Simulation summary

Calculations on NbZr3Hf2N6 (space group P-62m, no. 189) with DFT (LDA) yield a calculated band-gap energy of 0.00 eV.

With hybrid DFT (HSE06), we obtain for CrVO4-type GaPO4 a calculated lowest direct bandgap of 5.573 eV. Experiment gives GaPO4 (P3121) a band gap of 7.1 eV.

With DFT (r2SCAN), we obtain for Sr2OPo (space group P4/nmm) a softest optical mode frequency at q = 0 (negative if unstable) of 40.45 1/cm, an average high-frequency dielectric constant of 5.282 and a direction-averaged n(0) of 2.298.

With GLLB-SC, we obtain for wurtzite CdS (space group P63mc, no. 186) a calculated lowest direct bandgap of 2.394 eV. Experimentally, it has a band gap of 2.4 eV (bulk).

With DFT (r2SCAN), we obtain for Pd2Si (space group Immm, no. 71) (on the lattice of Cu2Si) a density of electronic states g(E) within roughly 0.2 eV on either side of the Fermi level of 0.367 states/eV per atom, a Fermi-surface average of vF of 8.701 10⁵ m/s, a direction-averaged ωp of 8.244 eV and a product of resistivity and electron mean free path, averaged over directions of 6.921 10⁻¹⁶ Ω m². As measured, unstrained Pd2Si (P-62m) has a plasma energy of 2.8 eV (Drude fit to optical constants).

With vdW-DF-cx, we obtain for LaAsO4 (space group I41/amd, no. 141) a calculated lowest direct bandgap of 3.585 eV.

Calculations on InS (space group R3m, no. 160) with r2SCANh yield a calculated lowest direct bandgap of 1.753 eV. In experiments on InS (orthorhombic, Pnnm), the smallest direct gap is 2.58 eV (single crystal, 10 K, optical absorption).

Calculations on zinc-blende InSb (+2% biaxial strain in the (001) plane) with DFT (PBEsol) yield an elastic strain energy of 4.614 meV/atom and an average in-plane stress (tensile positive) of 1.073 GPa.

With PET-OMAD-S (machine-learned potential), we obtain for ZrLi2KCsTe4 (space group P2, no. 3) a formation enthalpy of -1.00 eV atom⁻¹.

With LAK, we obtain for LiCd2InTe4 (space group I-42m) (remark: doubtful: it includes the strain energy of another functional's geometry) a formation enthalpy of -0.69 eV atom⁻¹.

Calculations on rock-salt CaSe (space group Fm-3m, no. 225) with WC yield an atomic volume of 25.3 Å³/atom.

Calculations on GaAs (space group P42/mnm, no. 136) (+2.4% biaxial strain in the (001) plane) with GFN1-xTB (tight binding) (remark: without LO-TO splitting) yield a top zone-centre optical mode of 219 1/cm. Experiment gives unstrained GaAs (F-43m) a highest zone-centre phonon of 267.5 cm⁻¹ (zone-centre TO phonon).

Calculations on NbHf2C3 (space group P-3m1, no. 164) (+1.6% uniaxial strain along [0001], other dimensions held) with MACE-MPA-0 (machine-learned potential) (remark: without LO-TO splitting) yield a top zone-centre optical mode of 619 1/cm.

Calculations on Al3Ga2Zr (space group P-4m2, no. 115) with DFT (PBEsol) yield an atomic volume of 17.7 Å³/atom.

With WC, we obtain for Mo2TaZrGe2 (space group P4mm, no. 99) a density of electronic states g(E) within roughly 0.2 eV on either side of the Fermi level of 0.701 states/eV per atom.

With MACE-MPA-0 (machine-learned potential), we obtain for Zn2AlGa3O8 (space group R-3m) a formation enthalpy of -2.14 eV atom⁻¹.